Computed values

Crystal & Space group & System & expt. & Method & Result \\
\hline
Ni2SeTe & P4mm & - & - & LDA & ΔHf -0.2 eV per atom \\
cubic BaSnO3 & Pm-3m & - & a = 4.116 Å (cubic), density = 7.238 g/cm³ & GGA-PBEsol & a-axis length 4.129 Å; mass density 7.174 g cm⁻³; mean nearest-neighbour (NN) spacing 2.235 Å; Sn–neighbour distance averaged over the 6 closest atoms 2.064 Å \\
HfSe2 & P-3m1 & Br substituting for Se, under -0.5% of biaxial strain in the (0001) plane, 1 in 18 & undoped HfSe2 (CdI2-type layered hexagonal, P-3m1): band gap = 1.22 eV (single crystal, 300 K, optical absorption) & PBE+D3(BJ) & computed largest energy gap near the Fermi level 0.371 eV; computed E_LUMO − E_HOMO 0.000 eV \\
Si₂CGe & No. 160 & neutral Ge vacancy (site 1 of 2), 32 atoms/cell & - & GGA-PBE & mean density of states in a window of roughly ±0.4 eV centred on EF 0.196 states/eV per atom \\